Calculated properties

formula, space group, system, method, atomic volume [Å^3/atom], experiment
W3MoS4O4, Pm, -2% uniaxial strain along [100], r2SCAN+D3(BJ), 14.5, -
AlYI4, No. 12, -, rVV10, 40.5, -
AlGaAsSb, No. 156, -, r²SCAN, 25.9, -
Al2PtNi, No. 123, +1.6% uniaxial strain parallel to [001], GGA-PBEsol, 13.2, -
Pd4Ru2Sc3Zr3, No. 139, -, GGA-PBEsol, 17.3, -
Zn2BePbS4, No. 156, -, GGA-PBEsol, 20.7, -
ω-Nb, P6/mmm, +3% uniaxial strain along [1-100], r²SCAN, 18.6, unstrained Nb (Im-3m): volume = 18.07 Å³/atom (diffraction)
In2Ga4PSb5, P3m1, -, HISS, 28.7, -
CdZnTe2, P-4m2, -, MACE-MPA-0 (machine-learned potential), 33.2, -
ScAgAl, P-6m2, -, AM05, 18.4, -
CdSnS2, No. 166, -, GGA-PBEsol, 21.8, -
Cu2AgRu3, No. 123, -, r²SCAN, 13.6, -
HfAu4Zn, P-1, -, r²SCAN, 17.5, -
AlNiPtCo2Si, No. 24, -1.5% biaxial strain parallel to (100), GGA-PBEsol, 13.1, -
rutile SnO2, P42/mnm, -, GGA-PBEsol, 12.2, volume = 11.91 Å³/atom (diffraction)
Ag3Y2, No. 139, -, rev-vdW-DF2, 22.0, -